We ran PET-OMat-S (machine-learned potential) on ScVAs$_{2}$Br$_{2}$ in Pm (remark: doubtful: it includes the strain energy of another functional's geometry) and found that its ΔE$_{f}$ is -0.70 eV atom⁻¹.
Measurements on GeSe (Pnma) find a formation enthalpy of -50.3 kJ/mol (298.15 K). When α-germanium selenide is calculated with PET-MAD-S 1.6 (machine-learned potential) (remark: doubtful: it includes the strain energy of another functional's geometry), the ΔE$_{f}$ is -0.18 eV atom⁻¹.
When C2As2Te in P-3m1 is calculated with PET-OMAD-S (machine-learned potential) (remark: doubtful: it includes the strain energy of another functional's geometry), the ΔE$_{f}$ is 0.86 eV atom⁻¹.
We ran PBE on LaScSi2O7 in C2 and found that its ΔE$_{f}$ is -3.19 eV atom⁻¹.
When GaAlO$_{3}$ (gallium aluminum oxide) in R$\bar{3}$ is calculated with PBE (remark: doubtful: it includes the strain energy of another functional's geometry), the ΔE$_{f}$ is -2.38 eV atom⁻¹.
When Ca$_{2}$MgPtPd intermetallic in Imm2 is calculated with PBE, the ΔE$_{f}$ is -0.77 eV atom⁻¹.
When PbSn intermetallic in Cm is calculated with PET-OMat-S (machine-learned potential), the ΔE$_{f}$ is 0.16 eV atom⁻¹.
In experiments on GeTe (R3m), the formation enthalpy is -7.8 kcal/mol, or -0.169 eV/atom (298 K). We ran r2SCAN on cubic germanium telluride in Fm$\bar{3}$m (remark: doubtful: it includes the strain energy of another functional's geometry) and found that its ΔE$_{f}$ is 0.00 eV atom⁻¹.
We ran MACE-MPA-0+D3(BJ) (machine-learned potential) on In4AlGa3S4Se4 in Pm and found that its ΔE$_{f}$ is -0.61 eV atom⁻¹.
When CdHgTe2 in R3m is calculated with LDA (remark: doubtful: it includes the strain energy of another functional's geometry), the ΔE$_{f}$ is -0.21 eV atom⁻¹.
We ran r2SCAN+SOC on Na$_{3}$BaSr$_{2}$P$_{3}$ (sodium barium strontium phosphide) in Amm2 and found that its ΔE$_{f}$ is -0.98 eV atom⁻¹.
When W2Mo2S7Se in Pm is calculated with optB88-vdW (remark: doubtful: it includes the strain energy of another functional's geometry), the ΔE$_{f}$ is -0.99 eV atom⁻¹.
Measurements on CuO (tenorite, C2/c) find a formation enthalpy of -157.3 kJ/mol (298 K). When CuO in P42/mmc is calculated with PBEsol, the ΔE$_{f}$ is -0.62 eV atom⁻¹.
When GeSb$_{2}$SeTe$_{3}$ in R3m is calculated with LDA, the ΔE$_{f}$ is -0.13 eV atom⁻¹.
When a nanosheet of Ta$_{2}$PdS$_{6}$ (tantalum palladium sulfide) in C2/m (1-layer) is calculated with rev-vdW-DF2, the ΔE$_{f}$ is -0.91 eV atom⁻¹.
When ordered SrHf$_{0.5}$Zr$_{0.5}$O$_{3}$ in I4/m is calculated with LDA, the ΔE$_{f}$ is -3.73 eV atom⁻¹.
Measurements on KCl (Fm-3m) find a formation enthalpy of -2.263 eV/atom (sylvite, 298 K). We ran r2SCAN on sylvite (potassium chloride) and found that its ΔE$_{f}$ is -2.24 eV atom⁻¹.
We ran PBE on MgH$_{2}$WO$_{5}$ in P$\bar{1}$ and found that its ΔE$_{f}$ is -1.97 eV atom⁻¹.
We ran MACE-MPA-0+D3(BJ) (machine-learned potential) on AgGaBr$_{4}$ (silver gallium bromide) in Cmcm and found that its ΔE$_{f}$ is -0.89 eV atom⁻¹.
When Co$_{3}$NiSiGe in Pm is calculated with SevenNet-0 (machine-learned potential), the ΔE$_{f}$ is -0.37 eV atom⁻¹.
We ran r2SCAN on Cu$_{6}$SbAsSe$_{8}$ in Amm2 and found that its ΔE$_{f}$ is -0.22 eV atom⁻¹.
We ran r2SCAN on NiIr$_{3}$ intermetallic in Pm$\bar{3}$m (remark: doubtful) and found that its ΔE$_{f}$ is 0.07 eV atom⁻¹.
When chromium silicon telluride in R$\bar{3}$ is calculated with LDA (remark: doubtful: it includes the strain energy of another functional's geometry), the ΔE$_{f}$ is -0.10 eV atom⁻¹.
When ordered Al$_{0.125}$In$_{0.125}$Ga$_{0.75}$Sb$_{0.75}$As$_{0.25}$ in Imm2 is calculated with PBEsol (remark: doubtful: it includes the strain energy of another functional's geometry), the ΔE$_{f}$ is -0.11 eV atom⁻¹.
We ran SevenNet-0 (machine-learned potential) on Ge$_{2}$Al$_{2}$S$_{5}$ in P$\bar{3}$m1 (remark: doubtful: it includes the strain energy of another functional's geometry) and found that its ΔE$_{f}$ is -0.57 eV atom⁻¹.
When Pb$_{4}$SnSeTe$_{4}$ in R3m is calculated with PBEsol, the ΔE$_{f}$ is -0.38 eV atom⁻¹.
Experimentally, NiSi (Pnma) has a formation enthalpy of -0.447 eV/atom (298 K). We ran PBE on nickel monosilicide in Pmmn (remark: doubtful: it includes the strain energy of another functional's geometry) and found that its ΔE$_{f}$ is -0.44 eV atom⁻¹.
As measured, Ni3In (P63/mmc) has a formation enthalpy of -47.1 kJ/mol (at 298 K). When Ni3In in Pm-3m is calculated with PBE, the ΔE$_{f}$ is -0.05 eV atom⁻¹.
When ordered CuIn$_{0.25}$Ga$_{0.75}$O$_{2}$ in P$\bar{3}$m1 is calculated with PBEsol, the ΔE$_{f}$ is -1.28 eV atom⁻¹.
When ordered Na$_{0.5}$Li$_{0.5}$Ta$_{0.5}$Nb$_{0.5}$O$_{3}$ in C2 is calculated with BLYP, the ΔE$_{f}$ is -2.77 eV atom⁻¹.
We ran rev-vdW-DF2 on MnGeCl$_{6}$ in R3 and found that its ΔE$_{f}$ is -1.01 eV atom⁻¹.
We ran BLYP on Cd$_{2}$PCl in R3m (remark: doubtful: it includes the strain energy of another functional's geometry) and found that its ΔE$_{f}$ is -0.46 eV atom⁻¹.